Within GGA-PBEsol, CoCuAl in I4mm (remark: doubtful) is found to have a density of states within about 0.2 eV of the Fermi level of 0.459 states/eV per atom.

Within GGA-PBEsol, Hf₂TiVN₄ in P4mm is found to have a density of states within about 0.2 eV of the Fermi level of 0.494 states/eV per atom.

Within GGA-PBE, YScSb4 in Amm2 is found to have a density of states within about 0.2 eV of the Fermi level of 0.508 states/eV per atom.

Within GGA-PBE, Mn₂AlSb in P2₁ (+1.6% equibiaxial strain in (100)) is found to have a density of states within about 0.2 eV of the Fermi level of 0.555 states/eV per atom, a spin polarisation near the Fermi level of -32.66 %, a largest spin moment on one atom of 2.416 μB, an energy relative to the unstrained cell of 4.722 meV/atom and a mean in-plane stress, positive in tension of 2.886 GPa.

Within GGA-PBEsol, SnPbGe₂ in Pmm2 is found to have a density of states within about 0.2 eV of the Fermi level of 0.479 states/eV per atom and a mean Fermi velocity of 9.104 10⁵ m/s.

Pd₂GeSi in P2₁ was studied in GGA-PBE, where its density of states within about 0.2 eV of the Fermi level equals 0.303 states/eV per atom.

Within DFT-LDA, NbN in Fm-3m is found to have a density of states within about 0.2 eV of the Fermi level of 0.426 states/eV per atom, a mean Fermi velocity of 9.121 10⁵ m/s, a shear modulus (Hill average) of 143.9 GPa, a Young's modulus (Hill average) of 380.0 GPa, an elastic constant C11 of 755.2 GPa and an elastic constant C12 of 150.8 GPa. In experiments on it, the shear modulus is 165 GPa (Voigt average of elastic constants measured by neutron scattering), the Young's modulus is 400 GPa (sound velocity), the C11 is 608 GPa (295 K, neutron scattering) and the C12 is 134 GPa (295 K, neutron scattering).

Within revPBE, FeNbO₂Se₂ in Cmmm (in the unit cell of AlNbO₂Se₂) (remark: doubtful) is found to have a density of states within about 0.2 eV of the Fermi level of 0.494 states/eV per atom.

Within r²SCAN, corundum V2O3 in R-3c (-3% biaxial strain in the (10-10) plane, other dimensions held) (remark: doubtful: the cells may be in different spin or electronic states, so their differences needn't come from the stated change) is found to have a density of states within about 0.2 eV of the Fermi level of 0.269 states/eV per atom, a spin polarisation near the Fermi level of 34.62 % and a largest spin moment on one atom of 1.100 μB. Experimentally, unstrained V2O3 (R-3c) has an ordered moment of 1.2 μB (for V).

Within GGA-PBE, HfW₂N₃ in P3̄m1 is found to have a density of states within about 0.2 eV of the Fermi level of 0.413 states/eV per atom.

Within GGA-PBEsol, Pb₂SeS in P4̄m2 (in the unit cell of Hg₂SeS) is found to have a density of states within about 0.2 eV of the Fermi level of 0.274 states/eV per atom and a mean Fermi velocity of 4.748 10⁵ m/s.

NbWO4 in Cmmm (-0.8% uniaxial strain along [100]) was studied in GGA-PBE (remark: doubtful: the average over energy may be far from the value at the Fermi level itself, and can even change the other way), where its density of states within about 0.2 eV of the Fermi level equals 0.495 states/eV per atom.

Within PBE+D3(BJ), Nb₂S₂SeTe in P3m1 is found to have a density of states within about 0.2 eV of the Fermi level of 1.043 states/eV per atom.

Within GGA-PBEsol, a sheet of CuSn3O4 is found to have a density of states within about 0.2 eV of the Fermi level of 0.211 states/eV per atom, a spin polarisation near the Fermi level of 14.97 % and a largest spin moment on one atom of 0.265 μB.

ZrTi₂PdSi₄ in Pm (+1.5% equibiaxial strain in (010)) was studied in GGA-PBEsol, where its density of states within about 0.2 eV of the Fermi level equals 0.658 states/eV per atom, its energy relative to the unstrained cell equals 4.604 meV/atom and its mean in-plane stress, positive in tension equals 3.052 GPa.

Within GGA-PBEsol, Fe6GaSn in P-6m2 (spins ferromagnetic) is found to have a density of states within about 0.2 eV of the Fermi level of 0.541 states/eV per atom, a spin polarisation near the Fermi level of -26.05 % and a largest spin moment on one atom of 2.164 μB.

Within WC, CoPd₃Ge₂ in Amm2 is found to have a density of states within about 0.2 eV of the Fermi level of 0.907 states/eV per atom, a spin polarisation near the Fermi level of -50.99 % and a largest spin moment on one atom of 1.447 μB.

Within PBEsol+SOC, Ga3AlN2As2 in Cmm2 (+2% biaxial strain in the (001) plane) (remark: doubtful) is found to have a density of states within about 0.2 eV of the Fermi level of 0.095 states/eV per atom.

Within rSCAN, MoPAs in Cm (+2.4% uniaxial strain along [100], other dimensions held) is found to have a density of states within about 0.2 eV of the Fermi level of 0.285 states/eV per atom.

Within DFT-LDA, Au₅Sn in R32 (ε_[11̄00] = -1.5%, uniaxial) is found to have a density of states within about 0.2 eV of the Fermi level of 0.255 states/eV per atom, an energy relative to the unstrained cell of 1.132 meV/atom and a uniaxial stress, positive in tension of -1.635 GPa.

Within r²SCAN, B2 nickel monoaluminide (under 4.5 GPa) is found to have a density of states within about 0.2 eV of the Fermi level of 0.397 states/eV per atom and a mean Fermi velocity of 7.193 10⁵ m/s.

La₂In in P6₃/mmc (+1% equibiaxial strain in (0001)) was studied in GGA-PBEsol, where its density of states within about 0.2 eV of the Fermi level equals 1.545 states/eV per atom, its energy relative to the unstrained cell equals 1.851 meV/atom and its mean in-plane stress, positive in tension equals 0.967 GPa.

Within vdW-DF-cx, Ca₂Si₂Se₃Te₃ in Cm (in the unit cell of Ca₂Ge₂Se₃Te₃) is found to have a density of states within about 0.2 eV of the Fermi level of 0.235 states/eV per atom.

AlB2-type zirconium diboride was studied in revPBE, where its density of states within about 0.2 eV of the Fermi level equals 0.099 states/eV per atom.

CoNiPAs in Pmm2 (at 4 GPa) was studied in SCAN, where its density of states within about 0.2 eV of the Fermi level equals 0.548 states/eV per atom.

Within GGA-PBEsol, rutile tantalum dioxide in P4₂/mnm is found to have a density of states within about 0.2 eV of the Fermi level of 0.423 states/eV per atom.

Y2NiSiS6 in P4/mmm was studied in GGA-PBEsol, where its density of states within about 0.2 eV of the Fermi level equals 0.364 states/eV per atom.

PdNiSi₂ in P2₁/m (-0.75% equibiaxial strain in (001)) was studied in GGA-PBEsol, where its density of states within about 0.2 eV of the Fermi level equals 0.321 states/eV per atom, its energy relative to the unstrained cell equals 1.324 meV/atom and its mean in-plane stress, positive in tension equals -2.002 GPa.

Within GGA-PBE, Au4VO4 in I-4 (on the lattice of Ag4VO4) is found to have a density of states within about 0.2 eV of the Fermi level of 0.393 states/eV per atom.

Within GGA-PBEsol, an atomically thin sheet of NbW₂S₆ (-2% equibiaxial in-plane strain) is found to have a density of states within about 0.2 eV of the Fermi level of 0.457 states/eV per atom, an energy relative to the unstrained cell of 13.40 meV/atom and a mean in-plane stress, positive in tension of -3.441 N/m.

Ti₂Ta₂NbNi₅ in P4/mmm was studied in GGA-PBEsol, where its density of states within about 0.2 eV of the Fermi level equals 1.030 states/eV per atom.

Within GGA-PBEsol, NbNiSi in F-43m is found to have a density of states within about 0.2 eV of the Fermi level of 0.935 states/eV per atom and a mean Fermi velocity of 3.120 10⁵ m/s.